Th2CoAu3 (P-6m2); PBEsol; density of states N(E) averaged over approximately E_F ± 0.2 eV 1.132 states/eV per atom; spin polarisation of the electronic states near the Fermi level -31.81 %; largest atomic spin magnetic moment 1.103 μB
Fe4O3F5 (Amm2), -2.25% uniaxial strain along [010], other dimensions held; PBE; total magnetic moment per atom 0.04 μ_B/atom
Cd2SeTe (P3m1), -1% uniaxial strain along [1-100]; AM05; V/N 31.5 Å3/atom
Na2AlInSi4O12 (C2), +2.4% biaxial strain in the (001) plane, other dimensions held; PBE; directional harmonic mean hole mass ⟨1/m_h*⟩⁻¹ 3.425 m0; strain energy 7.623 meV atom⁻¹; average in-plane stress (tensile positive) 4.483 GPa
fluorite-type PtAl2 (Fm-3m); PET-OMat-S (machine-learned potential); v_L (polycrystal) 4.506 km/s; transverse sound velocity v_t of the polycrystalline aggregate 1.599 km/s; θ_D from the mean sound velocity 207.9 K
Zn6S5Se (P3m1); MACE-MPA-0 (machine-learned potential); ΔE_f -0.79 eV atom⁻¹
Ti2NbVSi8 (C222); LAK; calculated band-gap energy 0.00 eV
TiF3, sheet, -2% biaxial strain in its plane; r2SCAN; CBM depth below vacuum 4.64 eV
Cu4PdNiSn2 (Pmm2), -3% biaxial strain in the (001) plane; r2SCAN; V/N 13.8 Å3/atom
Mg2SbI (P-6m2), at 0.5 GPa; SevenNet-0 (machine-learned potential); V/N 28.2 Å3/atom
PtCo2GaAl2 (Cmmm); PBEsol; calculated band-gap energy 0.00 eV
Bi5AsSe3Te3 (P3m1); rVV10; bulk modulus K 39 GPa
rhombohedral BiAlO3 (R3c); PBEsol; V/N 11.0 Å3/atom
copper nickel tin sulfide (Cu2NiSnS4) (Fmm2); PBE (remark: doubtful: it includes the strain energy of another functional's geometry); ΔE_f -0.31 eV atom⁻¹
Hg6S5Se (P-3m1); PBE (remark: doubtful: it includes the strain energy of another functional's geometry); ΔE_f 0.01 eV atom⁻¹
MnReS4 (P-1), -0.75% uniaxial strain along [001]; PBE+D3(BJ); unit cell dimension a 6.186 Å; lattice parameter b 6.213 Å; c 6.285 Å; density 6.099 g/cm³; mean nearest-neighbour distance 2.283 Å; minimum distance from S to its nearest neighbors 2.232 Å
CdHgI4 (P-4m2), -0.75% biaxial strain in the (001) plane; PBE+D3(BJ); unit cell dimension a 4.367 Å; c 12.60 Å; density 5.669 g/cm³; mean nearest-neighbour distance 2.824 Å; minimum distance from Hg to its nearest neighbors 2.833 Å; d_max from Hg to its first coordination shell 2.833 Å
wurtzite indium nitride, -0.75% biaxial strain in the (10-10) plane; PBEsol; lowest Γ-point phonon frequency excluding acoustic modes (imaginary reported as negative) 82.67 1/cm
Ga6BSi2 (P-62m); SevenNet-l3i5 (machine-learned potential); ΔE_f 0.28 eV atom⁻¹
HfTaNbC3 (P3m1), on the lattice of VTaNbC3; LDA; mean nearest-neighbour distance 2.155 Å; average nearest-neighbor distance at the 6-coordinate Hf site 2.189 Å
Al4SbP3 (P-43m), +1% uniaxial strain along [001]; AM05; V/N 22.6 Å3/atom
VNbS4 (P-6m2); LDA; density of states N(E) averaged over approximately E_F ± 0.2 eV 0.928 states/eV per atom; largest atomic spin magnetic moment 0.000 μB
GeSi2O6 (C222), +2% uniaxial strain along [010]; rigid-ion Morse (force field); V/N 15.0 Å3/atom
γ-indium monoselenide; optB86b-vdW; V/N 29.7 Å3/atom
CuBiH4 (R-3m); r2SCAN; ΔE_f 0.61 eV atom⁻¹
WMoO6 (P4mm), at 4.5 GPa; PBE (remark: doubtful); lowest Γ-point phonon frequency excluding acoustic modes (imaginary reported as negative) -259.1 1/cm
CFTSe (Cu2FeSnSe4) (I-42m), +1.5% biaxial strain in the (001) plane; SevenNet-l3i5 (machine-learned potential); V/N 23.7 Å3/atom
tetragonal diplatinum silicide, +2.4% biaxial strain in the (110) plane; vdW-DF; V/N 17.2 Å3/atom [measured: unstrained Pt2Si (I4/mmm): volume 15.49 Å³/atom (diffraction)]
Ag2Ga (P-62m), -0.5% biaxial strain in the (0001) plane; PBE; strain energy 0.596 meV atom⁻¹; average in-plane stress (tensile positive) -0.891 GPa
SnGe6Pb (P3m1); PET-OMat-S (machine-learned potential); bulk modulus K 45 GPa
In2SeS (R3m); r²SCAN+rVV10; V/N 27.9 Å3/atom
SiC (Amm2), +1% biaxial strain in the (001) plane; PBEsol; calculated minimum direct band gap 0.211 eV [measured: unstrained SiC (cubic, F-43m): smallest direct gap 6.0 eV (300 K)]